[MACE-MPA-0 (machine-learned potential)] CoFeNi2 (Pmm2, orthorhombic), (100) biaxial strain, ε = -2.4%: volume = 11.0 Å³/atom
[r²SCAN] wurtzite SiGe (P63mc) (remark: without LO-TO splitting): highest zone-center phonon = 413 cm-1 [observed: Si0.5Ge0.5 (diamond-type random alloy, Fd-3m): highest zone-centre phonon 490 cm⁻¹ (film, 300 K, Raman scattering)]
[PBE+D3(BJ)] ordered Ga0.5Al0.5As0.5Sb0.5 (P3m1, trigonal), (0001) biaxial strain, ε = -2%: energy relative to the unstrained cell = 9.572 meV/atom, mean in-plane stress, positive in tension = -3.022 GPa
[r²SCAN] IrSi2Ti (P2_1/m, monoclinic): density of states within about 0.2 eV of the Fermi level = 0.476 states/eV per atom
[GGA-PBEsol] ordered Ge1.5Si1.5N4 (C2, monoclinic): formation energy = -0.62 eV/atom
[GW (G0W0 from PBE)] wurtzite beryllium selenide: calculated band gap = 4.42 eV [observed: BeSe (F-43m): band gap 4.2 eV]
[r²SCAN] tin(IV) nitride (P31c, trigonal): bulk modulus = 126 GPa [observed: Sn3N4 (γ, spinel, Fd-3m): bulk modulus 149 GPa (equation of state)]
[GGA-PBE] Nb2Ru3Ta3 (R-3m, rhombohedral), at a pressure of 6 GPa: density of states within about 0.2 eV of the Fermi level = 0.977 states/eV per atom
[GGA-PBE] Ag2InSn (Cmmm, orthorhombic), (010) biaxial strain, ε = -1%: volume = 21.3 Å³/atom
[SevenNet-l3i5 (machine-learned potential)] ordered PtGe0.125Si0.875 (Pm, monoclinic), -2% [001] uniaxial strain: energy relative to the unstrained cell = 2.282 meV/atom, uniaxial stress, positive in tension = -2.392 GPa
[r²SCAN] CsRb2Mn3F9 (P63/mmc): largest spin moment on one atom = 4.600 μB
[SCAN] NiPt2Ru (P4/mmm, tetragonal): volume = 13.3 Å³/atom
[rev-vdW-DF2] ordered Mg0.5Cd0.5CuO2 (P4mm, tetragonal), at a pressure of 2.5 GPa: volume = 12.3 Å³/atom
[GGA-PBE] wurtzite cadmium selenide (P6_3mc, hexagonal): volume = 29.8 Å³/atom [observed: volume 28.05 Å³/atom (diffraction)]
[PBE+D3] BiSbSeTe2 (R3m, rhombohedral), at a pressure of 3 GPa (remark: without LO-TO splitting): highest zone-center phonon = 177 cm-1
[GW (G0W0 from PBEsol)] 3R-tungsten disulphide, at a pressure of 0.5 GPa: calculated band gap = 1.24 eV [observed: WS2 (3R, R3m) at ambient pressure: optical gap 2.07 eV]
[PET-OMAD-S (machine-learned potential)] ScTaC2 (R-3m), -0.8% biaxial strain in the (0001) plane: lowest optical phonon at the zone centre (negative if imaginary) = 196.8 cm⁻¹
[LDA] AuNi2PtSi4 (Pm, monoclinic): density of states within about 0.2 eV of the Fermi level = 0.384 states/eV per atom
[GGA-PBE] AgF4Ni (Cmmm, orthorhombic) (remark: doubtful): magnetic moment = 0.18 μB/atom
[GGA-PBE] Ge3SSeTe (P3m1, trigonal): calculated band gap = 0.37 eV
[PET-OMat-S+D3(BJ) (machine-learned potential)] ordered In0.75Ga0.25Te0.25Se0.75 (P3m1, trigonal), -3.6% [1-100] uniaxial strain: volume = 28.9 Å³/atom
[PBE+D3(BJ)] PbSnP2 (R3m): volume = 30.5 Å³/atom
[SCAN] Al2MgO6Zr (P4/mmm, tetragonal): electron effective mass = 0.71 m_e
[GGA-PBEsol] rock-salt germanium monotelluride: volume = 25.8 Å³/atom [observed: volume 27.27 Å³/atom (diffraction)]